Computed values

According to PBEsol, a slab model of the (110) surface of AuMg (about 9 Å thick, with Cu for the outermost Au) has a calculated Eg of 0.0 eV. According to LDA, La(Ba) in BaSrTiSnO6 (space group F-43m, no. 216) (1 in 4) has an a-axis lattice constant of 7.935 angstrom, a mean dopant–neighbour distance over the 12 closest atoms of 2.727 angstrom and an atomic volume change ΔΩ/Ω0 of -0.448 %. At the r²SCAN+D3(BJ) level, WMoS3Se (space group Cm, no. 8) shows a calculated Eg of 1.0 eV. According to SCAN, Cd substituting for Al in AlB2N3 (space group I-4m2) (1 in 5) (remark: doubtful: it includes the strain energy of another functional's geometry) has an energy of substitution of 7.1 eV. At the PBEsol+D3(BJ) level, a neutral P-on-As antisite (site 1 of 5) in Ga6PAs5 (space group P3m1) (36-atom cell, from the pure elements) shows a ΔEf of -0.2 eV. According to optB86b-vdW, V(Ti)^0 (next to 3 C and 3 N) in Ti4CN3 (space group R-3m, no. 166) (32-atom cell) has an electronic density of states near the Fermi level (within about 0.4 eV) of 0.332 states/eV per atom. According to r2SCAN, Sn substituting for Al in AlIn3S6 (space group R3) (1 in 4) has a calculated largest gap near EF of 0.948 eV and a calculated energy of the lowest unoccupied state relative to the highest occupied state of 0.000 eV. According to PBEsol, a neutral Ag-on-Li antisite in NaLiAg2Cl4 (space group Pmm2) (32-atom cell) has an avg. 1NN radial relaxation around the defect (+ outward, − inward) of 0.079 angstrom and a maximum host-atom displacement of 0.105 angstrom. According to r2SCAN, In(Cd) in LiCd (space group R-3m, no. 166) (25% In) has an electronic density of states near the Fermi level (within about 0.4 eV) of 0.329 states/eV per atom. At the LDA level, Janus PtSSe (space group P3m1) shows a Fermi-surface average of vF of 4.135 10⁵ m/s. According to rev-vdW-DF2, V(W)^0 in TaWSe4 (space group P-6m2, no. 187) (24-atom cell, from the pure elements) has a ΔEf of 4.5 eV. According to PBE+D3(BJ), In3Sb3SeTe8 (space group Cm, no. 8) has a ΔEf of -0.2 eV/atom. According to LDA, the (11-20) surface plane of MgZnSSe (space group P3m1, no. 156) (16.1 Å film) has an electron affinity of 4.2 eV. At the PBE level, Mg12As6BiP (space group R-3m, no. 166) shows a calculated Eg of 0.0 eV. At the PBE+D3(BJ) level, HfTe2 (hafnium ditelluride) (space group P-3m1, no. 164) shows an a-axis lattice constant of 3.884 angstrom, a cell parameter along the c axis of 6.552 angstrom, a ρ_calc of 8.415 g/cm3, a mean distance to the closest neighbouring atom of 2.870 angstrom and a mean layer spacing of 6.552 angstrom. In the lab, it shows a = 3.951, c = 6.658 Å. At the PET-MAD-S 1.6 (machine-learned potential) level, B2NP (space group R3m, no. 160) shows a ΔEf of -0.3 eV/atom. According to LDA, MgZn2Te3 (space group P3m1) (remark: doubtful: it includes the strain energy of another functional's geometry) has a ΔEf of -0.5 eV/atom. At the PBE+D3(BJ) level, wurtzite cadmium telluride (remark: doubtful: it includes the strain energy of another functional's geometry) shows a ΔEf of -0.3 eV/atom. Experiment gives CdTe (zincblende, F-43m) a formation enthalpy of -22.1 kcal/mol. At the PBE level, vanadium on the molybdenum site (3-fold site) in Ta3Mo3C4Si2 (space group P-3m1, no. 164) (16.7% V) shows an electronic density of states near the Fermi level (within about 0.4 eV) of 0.565 states/eV per atom. At the PBEsol level, HfTiO4 (hafnium titanate) (space group P2_1, no. 4) shows a ΔEf of -3.4 eV/atom. When HfTiO4 (orthorhombic alpha-PbO2 type, disordered, Pbcn) is measured, the formation enthalpy is -2034 kJ/mol (powder, 298 K, oxide-melt solution calorimetry with tabulated oxide enthalpies). According to MACE-MPA-0 (machine-learned potential), BiAs3Al4O12 (space group R3m) has a cell volume per atom of 12 Å3/atom. At the LDA level, the (0001) surface plane of hexagonal close-packed yttrium (13.9 Å film) shows an electronic density of states near the Fermi level (within about 0.2 eV) of 2.145 states/eV per atom. According to WC, As(Zn) in Mg2ZnSSe2 (space group I-4m2, no. 119) (20% As) has a net μ_spin per cell of 1 Bohr magnetons and a largest on-site spin moment of 0.545 Bohr magnetons. At the rSCAN level, V(Ge)^0 (site 1 of 2) in 4H-germanium (space group P6_3/mmc, no. 194) (32-atom cell, from the pure elements) (remark: doubtful: it includes the strain energy of another functional's geometry) shows a ΔEf of 2.5 eV. According to PBE, the (111) surface plane of L12 MnNi3 (space group Pm-3m, no. 221) (4.1 Å film) has a net spin moment of 1.4 Bohr magnetons per atom. According to PW91, W2MoN3 (space group Pmn2_1, no. 31) has an electronic density of states near the Fermi level (within about 0.4 eV) of 0.543 states/eV per atom. According to HSE06, Sn6SiGeO16 (space group Immm, no. 71) has a calculated Eg of 2.9 eV. According to r²SCAN+D3(BJ), the (010) surface plane of monoclinic KO3Cl (16.8 Å film) has an ionization potential of 7.0 eV. According to LDA, a two-dimensional (2D) nanosheet of BN (boron nitride) (space group P-6m2, no. 187) (2 layers) has a hole conductivity effective mass (directional harmonic mean) of 1.206 m0. At the LDA level, Hf2ZrS6 (space group R-3) shows a cell volume per atom of 21 Å3/atom. At the PBE0@PBE level, MgCdS2 (space group P3m1, no. 156) shows a calculated direct band gap of 3.691 eV. At the PBE level, V(Si)^0 in low cristobalite (silica) (24-atom cell) shows a net μ_spin per cell of 4 Bohr magnetons and a largest on-site spin moment of 0.560 Bohr magnetons.